TiCo2Si [Fm-3m, cubic] / PBEsol / cell volume per atom: 11.5 Å³ per atom
NbInCa2O6 [P2_1/c, monoclinic] / HSE06 / cell volume per atom: 12.4 Å³ per atom; vs experimental value: volume = 12.52 Å³/atom (diffraction)
wurtzite zinc monosulfide / B3LYP / cell volume per atom: 20.8 Å³ per atom; vs experimental value: volume = 19.81 Å³/atom (diffraction)
vanadium oxymonochloride [Pmmn, orthorhombic] / HSEsol / cell volume per atom: 17.1 Å³ per atom; vs experimental value: volume = 16.44 Å³/atom (diffraction)
3C-aluminium nitride / vdW-DF-cx / cell volume per atom: 10.6 Å³ per atom; vs experimental value: AlN (P63mc): volume = 10.43 Å³/atom (diffraction)
wolframite-type nickel tungsten oxide / vdW-DF-cx / cell volume per atom: 10.4 Å³ per atom; vs experimental value: volume = 10.65 Å³/atom (diffraction)
Lu5Si3 [P6_3/mcm, hexagonal] / HSEsol / cell volume per atom: 22.0 Å³ per atom; vs experimental value: volume = 22.35 Å³/atom (diffraction)
colquiriite lithium calcium aluminium fluoride / RPBE / cell volume per atom: 12.8 Å³ per atom; vs experimental value: volume = 11.63 Å³/atom (diffraction)
triclinic disilver dimolybdate / PBEsol / cell volume per atom: 13.0 Å³ per atom; vs experimental value: volume = 13.36 Å³/atom (diffraction)
B2 AlPd / HSE06 / cell volume per atom: 14.2 Å³ per atom
MnP-type platinum monogermanide / optB86b-vdW / cell volume per atom: 16.6 Å³ per atom; vs experimental value: volume = 16.14 Å³/atom (diffraction)
rutile nickelous fluoride [P4_2/mnm, tetragonal] / PET-OMATPES (a learned potential that was trained on r2SCAN), at its own relaxed structure and not DFT's / cell volume per atom: 11.0 Å³ per atom; vs experimental value: volume = 11.11 Å³/atom (diffraction)
rocksalt ytterbium monoarsenide / vdW-DF-cx / cell volume per atom: 23.4 Å³ per atom; vs experimental value: volume = 23.12 Å³/atom (diffraction)
nickel orthovanadate [Cmce, orthorhombic] / vdW-DF-cx / cell volume per atom: 10.4 Å³ per atom; vs experimental value: volume = 10.65 Å³/atom (diffraction)
cobalt triphosphide [Im-3, cubic] / r2SCAN+D4 / cell volume per atom: 14.1 Å³ per atom; vs experimental value: volume = 14.33 Å³/atom (diffraction)
Ca3Fe2Si3O12 [Ia-3d] / r2SCAN+D3 / cell volume per atom: 10.9 Å³ per atom; vs experimental value: volume = 10.96 Å³/atom (diffraction)
Au2Ho [I4/mmm, tetragonal] / rev-vdW-DF2 / cell volume per atom: 20.4 Å³ per atom; vs experimental value: volume = 20.15 Å³/atom (diffraction)
Cs2AgVS4 [Fddd] / revPBE / cell volume per atom: 35.5 Å³ per atom; vs experimental value: volume = 30.87 Å³/atom (diffraction)
In2Li2GeS6 [Cc, monoclinic] / RPBE / cell volume per atom: 25.1 Å³ per atom; vs experimental value: volume = 22.29 Å³/atom (296 K, diffraction)
HgBaSe2 [Pmc2_1, orthorhombic] / rev-vdW-DF2 / cell volume per atom: 31.2 Å³ per atom; vs experimental value: volume = 30.76 Å³/atom (153 K, diffraction)
SnIrZr [P-62c, hexagonal] / vdW-DF-cx / cell volume per atom: 18.9 Å³ per atom; vs experimental value: SnIrZr (P-62m): volume = 18.88 Å³/atom (diffraction)
MnP-type nickel monosilicide [Pnma, orthorhombic] / r2SCAN, at 300 K with vibrations / cell volume per atom: 12.0 Å³ per atom; vs experimental value: volume = 12.09 Å³/atom (diffraction)
tetragonal strontium tungsten oxide / r2SCANh / cell volume per atom: 14.6 Å³ per atom
CsSbSe2 [P21/c] / r²SCAN / cell volume per atom: 36.9 Å³ per atom; vs experimental value: volume = 35.65 Å³/atom (diffraction)
L21 SnTiNi2 / HSE06+D3 / cell volume per atom: 13.2 Å³ per atom; vs experimental value: volume = 14.11 Å³/atom (diffraction)
C15 V2Zr / vdW-DF3-opt2 / cell volume per atom: 16.1 Å³ per atom; vs experimental value: volume = 17.09 Å³/atom (diffraction)
half-Heusler niobium iron antimonide / rev-vdW-DF2 / cell volume per atom: 17.4 Å³ per atom
2H-tungsten(IV) selenide [P6_3/mmc, hexagonal] / r2SCANh / cell volume per atom: 21.6 Å³ per atom; vs experimental value: volume = 20.15 Å³/atom (diffraction)
strontium diazide [Fddd, orthorhombic] / revPBE / cell volume per atom: 16.5 Å³ per atom
FeB-type LaSi [Pnma] / optB88-vdW / cell volume per atom: 25.7 Å³ per atom; vs experimental value: volume = 25.16 Å³/atom (diffraction)
columbite calcium metaniobate / rVV10 / cell volume per atom: 12.9 Å³ per atom; vs experimental value: volume = 12.41 Å³/atom (diffraction)
L12 Rh3Hf / revTPSS / cell volume per atom: 14.8 Å³ per atom; vs experimental value: volume = 14.96 Å³/atom (diffraction)